Computed values

crystal, symmetry, theory, remark, result, experiment
LiPbP, P42/mmc, PBEsol, -, density ρ 5.373 g cm⁻³; average distance from each atom to its closest neighbor 2.536 Å; unit-cell parameter a 4.697 Å; length of lattice vector c 6.866 Å; mean bond length between the P site and its 2 nearest neighbours 2.349 Å, -
Mg2Hg6SeSTe6, R3m, PBEsol, -, density ρ 6.881 g cm⁻³; average distance from each atom to its closest neighbor 2.671 Å; unit-cell parameter a 8.959 Å; length of lattice vector c 22.17 Å; mean bond length between the Mg site and its 4 nearest neighbours 2.727 Å, -
palladium iridium nickel germanide (Pd2IrNiGe2), P-6m2, PBEsol, -, density ρ 12.14 g cm⁻³; average distance from each atom to its closest neighbor 2.489 Å; unit-cell parameter a 4.159 Å; length of lattice vector c 5.562 Å; mean bond length between the Ir site and its 3 nearest neighbours 2.401 Å, -
Sr3O2Se, I4/mmm, PBEsol, -, density ρ 4.696 g cm⁻³; average distance from each atom to its closest neighbor 2.547 Å; unit-cell parameter a 4.011 Å; length of lattice vector c 16.43 Å; Sr-site bond distance averaged over the first neighbor shell 2.732 Å, -
Bi2InSbSe6, R3m, PBE+D3(BJ), -, density ρ 6.980 g cm⁻³; average distance from each atom to its closest neighbor 2.833 Å; unit-cell parameter a 4.071 Å; length of lattice vector c 56.11 Å; Se-site bond distance averaged over the first neighbor shell 2.906 Å, -
antiperovskite Mn4N, -, PBE, doubtful, density ρ 7.402 g cm⁻³; average distance from each atom to its closest neighbor 2.027 Å; unit-cell parameter a 3.743 Å; Mn-site bond distance averaged over the first neighbor shell 2.388 Å, "density 6.76 g/cm³ (X-ray), a = 3.87 Å (perovskite)"
SrCaZr2O6, I-42m, PBEsol, -, density ρ 5.050 g cm⁻³; average distance from each atom to its closest neighbor 2.169 Å; unit-cell parameter a 5.677 Å; length of lattice vector c 8.287 Å; mean bond length between the Zr site and its 6 nearest neighbours 2.082 Å, -
Mn3Co3Al2 intermetallic, P-4m2, PBEsol, -, density ρ 7.157 g cm⁻³; average distance from each atom to its closest neighbor 2.476 Å; unit-cell parameter a 3.501 Å; length of lattice vector c 7.489 Å; mean bond length between the Al site and its 12 nearest neighbours 2.534 Å, -
KRbSeBr6, P4/nmm, PBE, -, density ρ 3.627 g cm⁻³; average distance from each atom to its closest neighbor 2.866 Å; unit-cell parameter a 7.627 Å; length of lattice vector c 10.75 Å, -
BiSbO4, P-4m2, PBE, -, density ρ 8.220 g cm⁻³; average distance from each atom to its closest neighbor 2.182 Å; unit-cell parameter a 3.689 Å; length of lattice vector c 5.859 Å; mean bond length between the Sb site and its 4 nearest neighbours 2.080 Å, -
hafnium zirconium titanium nitride (Hf2Zr2TiN5), R-3m, PBEsol, -, density ρ 9.787 g cm⁻³; average distance from each atom to its closest neighbor 2.220 Å; unit-cell parameter a 3.161 Å; length of lattice vector c 38.67 Å; mean bond length between the Ti site and its 6 nearest neighbours 2.178 Å, -
Sb5AlP6, Pm, PBE, -, density ρ 4.847 g cm⁻³; average distance from each atom to its closest neighbor 2.564 Å; unit-cell parameter a 7.127 Å; b 3.913 Å; length of lattice vector c 10.15 Å; lattice angle β of the conventional cell 95.81 degrees, -
HfSiC2, P3m1, PBEsol, -, density ρ 7.389 g cm⁻³; average distance from each atom to its closest neighbor 1.980 Å; unit-cell parameter a 3.291 Å; length of lattice vector c 11.05 Å; mean bond length between the Hf site and its 4 nearest neighbours 2.113 Å, -
Sr4As2O, I4/mmm, PBE, -, density ρ 4.369 g cm⁻³; average distance from each atom to its closest neighbor 2.758 Å; unit-cell parameter a 4.882 Å; length of lattice vector c 16.47 Å; mean bond length between the As site and its 9 nearest neighbours 3.380 Å, a = 4.831 Å
copper indium gallium oxide (Cu3In2GaO6), C2/m, PBEsol, -, density ρ 6.419 g cm⁻³; average distance from each atom to its closest neighbor 1.898 Å; unit-cell parameter a 14.83 Å; b 3.179 Å; length of lattice vector c 6.783 Å; lattice angle β of the conventional cell 108.6 degrees, -
ordered Sn0.5Ge0.5Se, Cmc21, rev-vdW-DF2, -, density ρ 5.644 g cm⁻³; average distance from each atom to its closest neighbor 2.703 Å; unit-cell parameter a 5.861 Å; b 5.898 Å; length of lattice vector c 11.89 Å; Se-site bond distance averaged over the first neighbor shell 2.725 Å, -